DFT results

HSE03 predicts that GaB2N2P (space group P3m1) (at the lattice parameters of AlB2N2P) has a calculated direct band gap of 2.086 eV.
DFT-PBE gives ScInGaN3 (space group P3m1) a calculated direct band gap of 1.530 eV.
DFT-PBEsol predicts that cassiterite (SnO2) (relaxed from the Pnnm structure) has a calculated direct band gap of 0.876 eV. In experiments on it, the band gap is 3.5 eV (n-type electrode).
HSE06@PBE predicts that ordered Ge0.5Si0.5C (space group R3m) has a calculated direct band gap of 2.912 eV.
DFT-PBE gives rock-salt SrS (space group Fm-3m) a calculated direct band gap of 2.907 eV. Measurements on it find a smallest direct gap of 4.83 eV (NaCl type, single crystal, 2 K, direct gap at X point).
rev-vdW-DF2 gives ScCuS2 (space group P3m1) a calculated direct band gap of 1.532 eV. In the lab, it shows a smallest direct gap of 2.3 eV (optical absorption).
DFT-PBE predicts that rutile MgF2 has a calculated direct band gap of 6.838 eV. Experimentally, MgF2 (P42/mnm) has a band gap of 12.2 eV.
PBE0 gives rock salt BaS (space group Fm-3m) (-0.75% equibiaxial strain in (111)) a calculated direct band gap of 4.024 eV. In the lab, unstrained BaS (NaCl structure, Fm-3m) shows a smallest direct gap of 3.94 eV (2 K, at X).
HSE06@PBE gives CsMgF3 (space group Pm-3m) a calculated direct band gap of 9.108 eV.
PBE+D3(BJ) gives zinc-blende GaP (space group F-43m) (-0.75% biaxial strain in the (001) plane) a calculated direct band gap of 1.935 eV. In experiments on unstrained GaP (F-43m), the smallest direct gap is 2.78 eV (E0 end point of the alloy series).
r2SCAN+D3(BJ) predicts that LiPbF3 (space group Pm-3m) (at the lattice parameters of LiBaF3) has a calculated direct band gap of 4.363 eV.
HSE06@PBE predicts that BeS (space group F-43m) (at the lattice parameters of BeSe) has a calculated direct band gap of 5.652 eV.
PBE0 gives BaCu2S2 (space group I4/mmm) (-1.5% equibiaxial strain in (001)) a calculated direct band gap of 2.029 eV. Experiment gives unstrained BaCu2S2 (α, Pnma) a band gap of 2.3 eV.
rSCAN gives GaAl2P2Sb (space group I-4m2) (on the lattice of GaAl2P2As) a calculated direct band gap of 1.217 eV.
DFT (r2SCAN) gives AlB2N2P (space group P3m1) a calculated direct band gap of 1.711 eV.
HSE06@PBE gives zinc blende BP (+1% [111] uniaxial strain) a calculated direct band gap of 4.144 eV. Experimentally, BP (F-43m) has a smallest direct gap of 4.25 eV (film, photo- and electroreflectance).
GW (G₀W₀@PBE) gives rock-salt ZnO (space group Fm-3m) (at 3 GPa) a calculated direct band gap of 3.589 eV. Experimentally, ZnO (wurtzite, P63mc) at ambient pressure has a band gap of 3.37 eV.
r2SCAN+rVV10 predicts that Mg3Sb2 (space group P-3m1) (at 3 GPa) has a calculated direct band gap of 1.676 eV.
hybrid DFT (HSE06) predicts that ordered In0.25Ga0.75P (space group P-4m2) (at the lattice parameters of InGa3As4) has a calculated direct band gap of 1.227 eV.
WC predicts that Sc2GaN3 (space group I4/mmm) (at the lattice parameters of Sc2AlN3) has a calculated direct band gap of 0.390 eV.
hybrid DFT (HSE06) gives TiSi2C3 (space group I-4m2) (+1% biaxial strain in the (001) plane) a calculated direct band gap of 1.713 eV.
WC predicts that cubic BAs (space group F-43m) (at a pressure of 16 GPa) has a calculated direct band gap of 3.458 eV. As measured, BAs (zinc blende, F-43m) at ambient pressure has a smallest direct gap of 4.12 eV (300 K, spectroscopic ellipsometry).
DFT (LDA) gives LaScInN3 (space group I4mm) (at the lattice parameters of YScInN3) (remark: doubtful: the gap is so narrow that the bands may be crossed or inverted) a calculated direct band gap of 0.351 eV.
mBJ gives antifluorite Na2Se (space group Fm-3m) (at a pressure of 1 GPa) a calculated direct band gap of 4.455 eV.